Ag5In2 (Cccm, orthorhombic) by PET-OMat-S (machine-learned potential) (remark: without LO-TO splitting) -> top zone-centre optical mode 149 1/cm
Y3Ta2N5O2 (I4/mmm, tetragonal), under 5 GPa pressure by DFT-r2SCAN -> conduction-band effective mass 0.17 mₑ
Ti2FeAuCo2Al2 (P-4m2, tetragonal), biaxial ε∥ = -1.5%, (001) plane by DFT-r2SCAN -> magnetic moment per atom 0.0 μ_B/atom
Cs2LiAgBr2Cl2 (Pmm2, orthorhombic) by CAM-B3LYP -> absorption edge at α = 10 μm⁻¹ 7.945 eV, reflectance (589 nm) 5.828 %, refractive index at a wavelength of 589 nm 1.636, optical extinction coefficient at a wavelength of 589 nm 0.000, refractive index at a wavelength of 193 nm 1.796, optical extinction coefficient at a wavelength of 193 nm 0.000
Co4Ag (R-3m) by MACE-MPA-0 (machine-learned potential) -> C44 51.76 GPa, Poisson's ratio νH in the Hill approximation 0.307, speed of sound (longitudinal, polycrystalline) 5.236 km/s, transverse acoustic velocity vT in polycrystalline form 2.762 km/s, Debye temperature (elastic) 396.4 K
SrRuO3 (P6_3mc, hexagonal), under 15 GPa pressure by DFT-HSE06 -> average volume per atom 12 Å³/atom [measured: SrRuO3 (Pnma) at ambient pressure: volume 12.08 Å³/atom (diffraction)]
ScMoFe (Imma, orthorhombic) by SevenNet-0 (machine-learned potential) -> enthalpy of formation -0.2 eV atom⁻¹
RbLiZnS2 (I-4m2, tetragonal) by AM05 -> C33 54.83 GPa, C44 17.51 GPa, Poisson's ratio νH in the Hill approximation 0.232, speed of sound (longitudinal, polycrystalline) 4.230 km/s, transverse acoustic velocity vT in polycrystalline form 2.499 km/s, Debye temperature (elastic) 298.0 K
AgGa4AlSe8 (P-42m) by MACE-MPA-0+D3(BJ) (machine-learned potential) -> lowest ω_opt(Γ) (< 0 if imaginary) 39.97 1/cm
NbAg3 (Fm-3m, cubic) by SCAN -> density of electronic states g(E) within roughly 0.2 eV on either side of the Fermi level 0.427 states/eV per atom, mean carrier speed at the Fermi energy 4.076 10⁵ m/s
C2H3N (P21/c), at 3 GPa by HSE06+D3(BJ) -> conduction-band effective mass 1.50 mₑ
TaTiW4 (C2/m) by DFT-r2SCAN -> enthalpy of formation -0.1 eV atom⁻¹